DFT results

wurtzite carborundum (uniaxial strain ∥ [0001]: -0.5%) was studied in WC, where its volume equals 10.4 Å^3/atom. Experimentally, unstrained SiC (P63mc) has a volume of 10.34 Å³/atom (diffraction).